DFT results

formula	symmetry	system	experiment	theory	remark	result
HfMn2Ni9	P4/mmm	-	-	r2SCAN	-	average DOS within approximately ±0.4 eV of the Fermi level 0.592 states/eV per atom; spin polarization near the Fermi level -26.06 %; largest local spin magnetic moment μ_spin 3.703 μ_B
FePdSb	P4/nmm	spins 90° spiral	-	r2SCAN	-	average DOS within approximately ±0.4 eV of the Fermi level 0.657 states/eV per atom; largest local spin magnetic moment μ_spin 3.014 μ_B
C3Ge5PbSi7	R3m	at 12 GPa	-	GFN1-xTB (tight binding)	-	average DOS within approximately ±0.4 eV of the Fermi level 0.115 states/eV per atom
CHfNbS	P63mc	-	-	rev-vdW-DF2	-	average DOS within approximately ±0.4 eV of the Fermi level 0.357 states/eV per atom
Cu2S4SnZn	Ama2	-	-	r2SCAN	-	average DOS within approximately ±0.4 eV of the Fermi level 0.279 states/eV per atom
CoPt6Si7	P4/mmm	-	-	BEEF-vdW	-	average DOS within approximately ±0.4 eV of the Fermi level 0.447 states/eV per atom
ordered MoReS1.5Te2.5	P3m1	at 1.5 GPa	-	rVV10	-	average DOS within approximately ±0.4 eV of the Fermi level 0.497 states/eV per atom; spin polarization near the Fermi level 3.01 %; largest local spin magnetic moment μ_spin 0.157 μ_B
BC2Sc2W2	P1	-0.8% biaxial strain in the (001) plane	-	r2SCAN	-	average DOS within approximately ±0.4 eV of the Fermi level 0.393 states/eV per atom; energy difference ΔE with respect to the unstrained lattice 2.188 meV per atom; average in-plane stress (tensile positive) -3.325 GPa
Fe2IrMn3Si6	C2/m	-	-	HSE12s	-	average DOS within approximately ±0.4 eV of the Fermi level 0.250 states/eV per atom
Ga2MnNiSr	C2	-	-	HISS	-	average DOS within approximately ±0.4 eV of the Fermi level 0.359 states/eV per atom; spin polarization near the Fermi level 7.33 %; largest local spin magnetic moment μ_spin 4.085 μ_B
Al7CoTa2Ti2	Imm2	-	-	r2SCAN	-	average DOS within approximately ±0.4 eV of the Fermi level 0.483 states/eV per atom; spin polarization near the Fermi level -7.56 %; largest local spin magnetic moment μ_spin 1.352 μ_B
NbFe6Ge4Si2	P6/mmm	-	-	HSE06	doubtful: this method may have relaxed the cell to another structure than the given one	average DOS within approximately ±0.4 eV of the Fermi level 0.300 states/eV per atom; largest local spin magnetic moment μ_spin 2.899 μ_B
AlC2Cr2Ti	P63/mmc	at 20 GPa	-	HSE06	-	average DOS within approximately ±0.4 eV of the Fermi level 0.342 states/eV per atom; spin polarization near the Fermi level 20.48 %; largest local spin magnetic moment μ_spin 1.631 μ_B
Ta3W13	Amm2	-	-	PBEsol	-	average DOS within approximately ±0.4 eV of the Fermi level 0.408 states/eV per atom
Al9Cu2	P21/c	+6.75% shear strain between [010] and [100]	-	GAM	-	average DOS within approximately ±0.4 eV of the Fermi level 0.351 states/eV per atom
AlCo3Pb2	I4/mmm	-	-	PBEsol	-	average DOS within approximately ±0.4 eV of the Fermi level 0.717 states/eV per atom; spin polarization near the Fermi level -27.00 %; largest local spin magnetic moment μ_spin 0.746 μ_B
Au3CuNi2Sn6	P-31m	P-31m order with 67% unlike pairs	-	r2SCAN	-	average DOS within approximately ±0.4 eV of the Fermi level 0.378 states/eV per atom
Chevrel-phase Mo6NpSe8	-	+1% biaxial strain in the (0001) plane	-	r2SCAN	-	average DOS within approximately ±0.4 eV of the Fermi level 0.420 states/eV per atom; spin polarization near the Fermi level 24.65 %; largest local spin magnetic moment μ_spin 3.664 μ_B
BiMn2Pd12Sb	I4/mmm	spins ferromagnetic	-	r2SCAN	-	average DOS within approximately ±0.4 eV of the Fermi level 0.611 states/eV per atom; spin polarization near the Fermi level -1.78 %; largest local spin magnetic moment μ_spin 4.208 μ_B
Co2Fe5Ni5	C2/m	-	-	PBEsol	-	average DOS within approximately ±0.4 eV of the Fermi level 0.980 states/eV per atom; spin polarization near the Fermi level -43.55 %; largest local spin magnetic moment μ_spin 2.664 μ_B
GeHfRu	Pnma	-	-	r2SCAN	-	average DOS within approximately ±0.4 eV of the Fermi level 0.341 states/eV per atom; relative energy vs. the P-62m polymorph 42.75 meV per atom
Cu9NiPt2	Cmmm	+3% biaxial strain in the (001) plane	-	HSE06	-	average DOS within approximately ±0.4 eV of the Fermi level 0.288 states/eV per atom
Mo2Ta2S5Se3	P3m1	at 3 GPa	-	HSE06+D3(BJ)	-	average DOS within approximately ±0.4 eV of the Fermi level 0.327 states/eV per atom
CoNiSi4	Pmmn	+3% biaxial strain in the (100) plane	-	r2SCAN	-	average DOS within approximately ±0.4 eV of the Fermi level 0.196 states/eV per atom; average in-plane stress (tensile positive) 9.198 GPa
Cu2SnTe3	Cm	Cm order	-	HSE06	-	average DOS within approximately ±0.4 eV of the Fermi level 0.235 states/eV per atom
AuCu3-type NpPd3	-	-	ordered moment = 2 μB (for Np, neutron diffraction)	HSE06	-	average DOS within approximately ±0.4 eV of the Fermi level 0.414 states/eV per atom; largest local spin magnetic moment μ_spin 3.123 μ_B
V3Ni2	C2/c	-	-	r2SCAN	-	average DOS within approximately ±0.4 eV of the Fermi level 1.155 states/eV per atom
PbRhSc	Pnma	-	-	HSE06	-	average DOS within approximately ±0.4 eV of the Fermi level 0.298 states/eV per atom
Pt2CoNi9	P4/mmm	-	-	r2SCAN	-	average DOS within approximately ±0.4 eV of the Fermi level 1.104 states/eV per atom; spin polarization near the Fermi level -71.68 %; largest local spin magnetic moment μ_spin 2.049 μ_B
S8Sn3Ta	P-3m1	-	-	LDA	-	average DOS within approximately ±0.4 eV of the Fermi level 0.191 states/eV per atom
Ag8BiIn3	R3m	-	-	AM05	doubtful: the k-mesh, or the interpolation on it, may be too coarse	average DOS within approximately ±0.4 eV of the Fermi level 0.300 states/eV per atom
GaNiZr4	P4/mcc	at 9 GPa	-	WC	-	average DOS within approximately ±0.4 eV of the Fermi level 1.169 states/eV per atom